DFT results

AgV₃O₂F₆ (P2₁/c); PBE+U; formation energy: -2.67 eV atom⁻¹
Mo (Im-3m); PBE; mean atomic volume: 15.8 Å³/atom; vs observed: volume = 15.57 Å³/atom (diffraction)
antimony tribromide (C2/m); PBEsol+D3(BJ); calculated band gap: 1.99 eV
CdSnZnO₃ (P4mm); LDA; mean atomic volume: 14.1 Å³/atom
KSrZrNbO₆ (P4/nmm), (001)-plane biaxial strain: +2.25%, cell clamped out of plane; PBEsol (remark: doubtful); reciprocal of the direction-averaged inverse hole effective mass: 1.633 m_e
Ga4B2N3P3 (P3m1), on the lattice of Al4B2N3P3; rev-vdW-DF2; mean nearest-neighbour (NN) spacing: 1.946 angstrom; mean distance between the Ga site and its first-shell neighbors: 2.472 angstrom
Mg₇Ta (Fm3̄m), +1% axial strain in the [001] direction; EAM (force field); strain energy E_s: 0.216 meV per atom; σ_uniaxial (tensile > 0): 0.327 GPa
CaTiSiO5 (C2/c), +1.5% biaxial strain in the (100) plane; PBEsol; lattice parameter along the a axis: 6.565 angstrom; unit-cell parameter b: 8.832 angstrom; length of lattice vector c: 7.158 angstrom; density: 3.444 g/cm3; mean nearest-neighbour (NN) spacing: 1.793 angstrom; minimum first-shell distance around O: 1.653 angstrom; vs observed: unstrained CaTiSiO5 (titanite, C2/c): density = 3.53 g/cm³ (calculated from X-ray cell)
In₂GaAsSb₂ (Imm2), +2.25% axial strain in the [010] direction; PBE; mean atomic volume: 32.3 Å³/atom
WVO₄ (Cmmm); PET-OMat-S (machine-learned potential) (remark: doubtful: it relaxed to a cell whose proportions differ from the given one's by over 8%); mean atomic volume: 11.5 Å³/atom
magnesium oxide, +3% uniaxial deformation along [111], cell otherwise fixed; PBE; mean nearest-neighbour (NN) spacing: 2.148 angstrom; minimum first-shell distance around Mg: 2.148 angstrom; longest Mg–neighbour distance in the first coordination sphere: 2.148 angstrom
BiInTe3, sheet; RPBE+D3 (remark: doubtful); ionization potential: 5.17 eV
Ga₂Al₂N₃As (P3m1), +2% uniaxial deformation along [112̄0], cell otherwise fixed; PBE+D4; D(E) averaged from about 0.2 eV below to about 0.2 eV above E_F: 0.158 states/eV per atom; strain energy E_s: 3.141 meV per atom; σ_uniaxial (tensile > 0): 4.075 GPa
ZrSnSe₄, atomically thin sheet, both in-plane lattice constants changed by +1.2%; PBEsol; D(E) averaged from about 0.2 eV below to about 0.2 eV above E_F: 0.205 states/eV per atom; strain energy E_s: 2.491 meV per atom; mean in-plane stress (σ_xx + σ_yy)/2 (negative in compression): 0.800 N/m
TiSnS₄ (P3̄m1); rev-vdW-DF2; effective mass of electrons: 0.68 m_e
ScTiN2 (Pmmn), -1% uniaxial strain along [010]; PBE; D(E) averaged from about 0.2 eV below to about 0.2 eV above E_F: 0.300 states/eV per atom; strain energy E_s: 1.532 meV per atom; σ_uniaxial (tensile > 0): -4.629 GPa
lead sesquioxide (P2₁/c), +2.4% axial strain in the [100] direction; PBEsol; calculated band gap: 1.10 eV
Cs2CdF2Cl2 (P4/mmm); r2SCAN+D3(BJ); mean atomic volume: 28.2 Å³/atom
Sn₂GeSiO₈ (Cmmm), +1.5% uniaxial deformation along [010], cell otherwise fixed; HSE06@PBE; calculated band gap: 3.15 eV
Co₂Al₅ (C2/m); LDA; D(E) averaged from about 0.2 eV below to about 0.2 eV above E_F: 0.409 states/eV per atom
titanium monosilicide (Cmmm), (001)-plane biaxial strain: +2%, cell clamped out of plane; PBE; minimum optical phonon frequency ω_min at the Γ point (imaginary modes negative): 115.3 cm⁻¹
cubic perovskite strontium hafnate; PBEsol; mean atomic volume: 13.7 Å³/atom
fluorite-type barium chloride, +1.5% uniaxial deformation along [001], cell otherwise fixed; MACE-MPA-0 (machine-learned potential); strain energy E_s: 1.092 meV per atom; σ_uniaxial (tensile > 0): 0.679 GPa
Si₈C₅Ge₃ (Cm); PW91 (remark: doubtful: it includes the strain energy of another functional's geometry); formation energy: 0.24 eV atom⁻¹
Mo₄Cr₄CN₇ (P3m1), +0.8% equibiaxial strain in (0001); PBE (remark: doubtful); lattice parameter along the a axis: 2.806 angstrom; length of lattice vector c: 21.70 angstrom; density: 7.875 g/cm3; mean nearest-neighbour (NN) spacing: 2.087 angstrom; minimum first-shell distance around Cr: 2.043 angstrom; longest Cr–neighbour distance in the first coordination sphere: 2.072 angstrom
TiSi₂O₆ (C2), -2% equibiaxial strain in (001); PBE; mean atomic volume: 14.7 Å³/atom
diiron boride (I4/mcm); PBE; D(E) averaged from about 0.2 eV below to about 0.2 eV above E_F: 0.861 states/eV per atom; spin polarisation in the vicinity of the Fermi level: -4.12 %; maximum site-projected spin moment: 1.570 μB; vs observed: ordered moment = 1.9 μB (tetragonal CuAl2-type, for Fe)
TaNbWC₃ (P3m1), -2.25% axial strain in the [0001] direction; PET-OMAD-S (machine-learned potential); mean atomic volume: 10.7 Å³/atom
platinum; LAK; D(E) averaged from about 0.2 eV below to about 0.2 eV above E_F: 1.852 states/eV per atom; average v_F: 3.995 10⁵ m/s
Ta3WC2 (P3m1); PET-MAD-S 1.6 (machine-learned potential); mean atomic volume: 13.4 Å³/atom
YTaP₂Cl₂ (P6̄m2), lattice parameters set to ScTaP₂Cl₂ values; r2SCAN+D3(BJ); mean nearest-neighbour (NN) spacing: 2.661 angstrom; average distance from the Y site to its 6 nearest neighbors: 2.798 angstrom
YbMn₂Sb₂ (P3̄m1); PBEsol; lattice parameter along the a axis: 4.347 angstrom; length of lattice vector c: 7.256 angstrom; density: 7.363 g/cm3; mean nearest-neighbour (NN) spacing: 2.700 angstrom; vs observed: a = 4.526, c = 7.445 Å (X-ray diffraction)